Calculated properties

Ga3As2Sb [P3m1] | DFT-HSE06 | calculated band gap 0.00 eV
CsCl-type RbI [Pm-3m] | GW (G0W0@LDA) | calculated band gap 5.23 eV [measured: RbI (Fm-3m): optical gap 5.7 eV (lowest absorption peak)]
GeSiO4 [Cmmm], +3% uniaxial strain along [010], other dimensions held | DFT-PBE | calculated band gap 2.34 eV
ordered WS0.5Se1.5 [P-6m2] | PBE+D3(BJ) | calculated band gap 0.52 eV
WSrO4 [I4_1/amd] | HSE06@PBE | calculated band gap 6.32 eV
LuInGa2O6 [R3], +1.6% biaxial strain in the (0001) plane, other dimensions held | DFT-PBEsol | calculated band gap 2.29 eV
Mg5Zn3O8 [R3m] | DFT-r2SCAN | calculated band gap 3.10 eV
ordered BaHf0.75Zr0.25S3 [P-1] | DFT-r2SCAN | calculated band gap 1.50 eV
HgZnS2 [R3m], +1% biaxial strain in the (0001) plane | HSE06@PBE | calculated band gap 1.27 eV
Bi3Sb3Se4S2 [P3m1], under an applied pressure of 4.5 GPa | PBEsol+D3(BJ) | calculated band gap 0.00 eV
Cd3MgZn2O6 [P31m], +0.5% uniaxial strain along [11-20] | PBE0@PBE | calculated band gap 2.47 eV
La2YAl3O9 [Cmmm] | HSE06@PBE | calculated band gap 4.95 eV
NbLi3O4 [Pnma] | TPSS | calculated band gap 5.49 eV
Sb2S3 [C2/m], (001) in-plane biaxial strain of -1.5% | PBE+rVV10L | calculated band gap 0.87 eV [measured: unstrained Sb2S3 (Pnma): band gap 1.63 eV (300 K, direct)]
Cu2CdSn [P-6m2], +2.4% biaxial strain in the (11-20) plane | DFT-r2SCAN | calculated band gap 0.00 eV
B4Al2P5As [Pmm2] | DFT-PBEsol | calculated band gap 0.00 eV